Calculated properties

Al2SbAs (P-4m2, no. 115) | PBE | average volume per atom: 26.7 Å³/atom
HfZrS4, Hf-site Ta in a sheet, 25% Ta doping | r²SCAN | thickness excluding van der Waals radii: 2.928 angstrom | ⟨dNN⟩ (dopant site, 6-fold coordination): 2.471 angstrom | relative change in area per atom: -2.122 %
rock-salt MgS (Fm-3m), (001) surface, 10.4 Å film | SCAN | ionisation energy: 5.85 eV
LaZn5 (P6/mmm, no. 191) | PBE | DOS within ~0.4 eV of EF: 0.395 states/eV per atom
TaMoS4 (P-6m2, no. 187), S-site As (next to 3 Ta), 2.78% As doping | PBE+D3(BJ) | lattice parameter a: 3.227 angstrom | c: 12.02 angstrom | ⟨dNN⟩ (dopant site, 3-fold coordination): 2.612 angstrom | volumetric strain based on volume per atom: 0.215 %
RbLaS2 (R-3m, no. 166), biaxially strained by -2% in the (0001) plane | HSE06 | theoretical max. energy gap near EF: 3.605 eV | theoretical occupied-unoccupied gap: 3.605 eV [experiment: RbLaS2 (R-3m): band gap = 3.84 eV (doped, band edge in photoluminescence excitation)]
Ga2PSb (R3m, no. 160), neutral P-on-Ga antisite defect (next to 1 P and 3 Sb), periodic cell with 28 atoms | PBE | average displacement of first-nearest-neighbor atoms away from the defect site: 0.014 angstrom | maximum displacement of a host atom from its unrelaxed position: 0.226 angstrom
SiGe (Iba2, no. 45) | SevenNet-l3i5 (machine-learned potential) | average volume per atom: 20.0 Å³/atom
1T-titanium(IV) telluride | LDA (VWN) | DOS within ~0.2 eV of EF: 0.487 states/eV per atom | average electron speed at the Fermi level: 4.494 10⁵ m/s
3C-SiC (F-43m) | PBE | average volume per atom: 10.5 Å³/atom [experiment: volume = 10.35 Å³/atom (diffraction)]
Sn2GePb (P3m1, no. 156), (11-20) facet, thickness t = 6.9 Å | LDA | DOS within ~0.2 eV of EF: 0.337 states/eV per atom
diamond (carbon), neutral vacancy, periodic cell with 54 atoms | PBEsol | theoretical max. energy gap near EF: 2.063 eV | theoretical occupied-unoccupied gap: 0.000 eV [experiment: undoped C (diamond, Fd-3m): band gap = 5.48 eV (0 K)]
4H-stannic sulfide, 2D sheet, 2L | HSE06@PBE | theoretical VBM–CBM gap: 2.23 eV [experiment: bulk SnS2 (4-layer polytype, P63mc): band gap = 2.22 eV (optical absorption)]
MgCr2O4 (magnesium chromite) (I41/amd, no. 141), O-site F, 1 out of 16 | PBEsol | net spin magnetisation per cell: 0.964 μ_B | highest spin moment of any atom: 2.522 μ_B
WZ indium monophosphide, (10-10) facet, thickness t = 10.9 Å | LDA | ionisation energy: 5.25 eV [experiment: InP (F-43m): ionisation energy = 5.7 eV (photoemission threshold)]
Na4MnN2S (P4/mmm, no. 123), neutral S-on-N antisite defect, 32-atom supercell, referenced to the pure elements | PET-OMat-S (machine-learned potential) | defect formation enthalpy ΔHf: -1.08 eV